DFT results

formula	symmetry	system	theory	remark	result	expt.
ordered W₀.₅Mo₀.₅PAs	Cm, monoclinic	-	LDA	doubtful: it includes the strain energy of another functional's geometry	heat of formation -0.35 eV per atom	-
α-BeCl₂	-	-	r2SCAN+D3(BJ)	-	theoretical largest energy gap near the Fermi level 7.075 eV; theoretical occupied-unoccupied gap 7.075 eV	-
(110)-oriented TiCu₂Co surface	P4mm, tetragonal	6.4 Å film	GGA-PBE	doubtful: it includes the strain energy of another functional's geometry	γ_surf 1.81 J/m²	-
ordered Zr₀.₅Ti₀.₅Si₂	F222, orthorhombic	-	GGA-PBE	-	near-Fermi-level density of states (DOS, window half-width ≈ 0.2 eV) 0.357 states/eV per atom	-
hcp Lu	-	-	GGA-PBEsol	-	V/N 27.5 Å³/atom	volume 29.69 Å³/atom (diffraction)
Sn₃ZrGeC₃	R3m, rhombohedral	-	PET-MAD-S 1.6 (machine-learned potential)	-	VRH shear modulus G 40.26 GPa; Hill Young's modulus EH 107.3 GPa; maximum zone-centre vibrational frequency of the computational cell 614.4 cm⁻¹; formation energy referenced to the P4̄3m phases of Sn₄GeC₃ and Zr₄GeC₃ 41.30 meV atom⁻¹	-
TiO2	Pnma	(001) surface, 4.5 Å film	GGA-PBE	-	theoretical min. direct gap 2.082 eV	bulk TiO2 (anatase, I41/amd): smallest direct gap 3.98 eV (experiment quoted from earlier work)
(101̄0)-oriented MoVC₂ surface	R3̄m, rhombohedral	5.2 Å film	GGA-PBEsol	-	near-Fermi-level density of states (DOS, window half-width ≈ 0.2 eV) 0.613 states/eV per atom	-
(112̄0)-oriented ordered Cd₀.₂Zn₀.₈S surface	R3m, rhombohedral	5.8 Å film	GGA-PBE	doubtful: it includes the strain energy of another functional's geometry	γ_surf 0.48 J/m²	-
ordered AlAs₀.₅Sb₀.₅	Pmm2, orthorhombic	-	GGA-PBEsol	-	isotropic aggregate VS 2.881 km/s; Debye temperature (elastic) 322.4 K	-
WO₃	R3̄m, rhombohedral	-	r²SCAN	-	theoretical energy band gap 0.92 eV	WO3 (phase not stated): band gap 2.7 eV (indirect, approximate)
4H-SnS₂	-	-	SevenNet-l3i5+D3(BJ) (machine-learned potential)	-	V/N 22.9 Å³/atom	-
SnGe₃Si₈	C2, monoclinic	-	HSE06@PBE	-	theoretical energy band gap 0.96 eV	-
FeMnO₂	I4₁/amd, tetragonal	-	GGA-PBE	-	a 4.332 Å; unit-cell parameter c 8.933 Å; calculated density 5.658 g/cm³; average nearest-neighbor distance 2.166 Å; shortest interatomic distance 2.166 Å	-
(100)-oriented FeMnGe₄ surface	I422, tetragonal	5.9 Å film	GGA-PBE	-	γ_surf 1.13 J/m²	-
CoAgAl2	-	(110) film, about 8 Å thick (on the ordered crystal's own axes), with Sn for the outermost Al	WC	doubtful	near-Fermi-level density of states (DOS, window half-width ≈ 0.2 eV) 0.474 states/eV per atom	-
ordered Sn₀.₇₅Si₀.₂₅	Cm, monoclinic	-	vdW-DF-C09	-	V/N 31.6 Å³/atom	-
(100)-oriented MgGeO₃ surface	C2/m, monoclinic	12.4 Å film	GGA-PBEsol	-	average nearest-neighbor distance 1.824 Å; extent of the slab's atomic coordinates along the surface normal 12.25 Å; shortest interatomic distance 1.736 Å	-
(112̄0)-oriented MoSiC₂ surface	P3m1, trigonal	7.8 Å film	GGA-PBE	-	average nearest-neighbor distance 1.897 Å; extent of the slab's atomic coordinates along the surface normal 6.482 Å; shortest interatomic distance 1.812 Å	-
Pb₄Au₃PdNa₄	C222, orthorhombic	-	GGA-PBEsol	-	heat of formation -0.23 eV per atom	-
HfZr2N3	P-3m1	(10-10) surface, 5.6 Å film	optB88-vdW	-	work function Φ 4.01 eV	-
ordered Hf₀.₅Ti₀.₅O₂	-	slab cut parallel to the (100) plane, about 12 Å thick (on the ordered crystal's own axes)	GGA-PBEsol	-	a 3.863 Å; lattice constant b 6.738 Å; average nearest-neighbor distance 1.893 Å; separation of the outermost nuclei along the surface normal 10.40 Å	-
wurtzite MgTe	P63mc	(10-10) surface, 15.8 Å film	r²SCAN	-	E_vac − E_CBM 3.07 eV	-
(001)-oriented rock-salt RbF surface	-	11.2 Å film	GGA-PBEsol	-	average nearest-neighbor distance 2.766 Å; extent of the slab's atomic coordinates along the surface normal 8.422 Å; shortest interatomic distance 2.758 Å	-
CoFe	-	(110) film, about 12 Å thick, with Al for the outermost Fe	LDA	-	near-Fermi-level density of states (DOS, window half-width ≈ 0.2 eV) 0.809 states/eV per atom; spin polarisation of the electronic states near the Fermi level -33.58 %; highest spin magnetic moment among all atomic sites 2.552 μB	-
VOCl	Pmmn	-	rev-vdW-DF2	-	V/N 16.2 Å³/atom	volume 16.44 Å³/atom (diffraction)
(010)-oriented monoclinic HfO₂ surface	-	10.4 Å film	GGA-PBEsol	-	γ_surf 2.74 J/m²	-
TiPt₆Si₂	P3, trigonal	Sb atom occupying a Si lattice site (site 1 of 2), 1 in 6	PET-OMat-S (machine-learned potential)	-	substitution energy 1.18 eV	-
AlIn₅P₆	Pm, monoclinic	-	GGA-PBE	-	harmonic average of the effective mass of holes over crystal directions 0.154 m_0	-
TiVSi4	P2/c	neutral V vacancy, 24-atom cell	LDA	-	avg. 1NN radial relaxation around the defect (+ outward, − inward) -0.026 Å; largest displacement of a host atom 0.124 Å	-
Fe₂BiLaO₆	R3, rhombohedral	-	PET-OMat-S (machine-learned potential)	-	bulk modulus B 120 GPa	-
RuO2	P42/mnm	neutral O interstitial, 24-atom cell	GGA-PBEsol	-	near-Fermi-level density of states (DOS, window half-width ≈ 0.4 eV) 0.629 states/eV per atom	-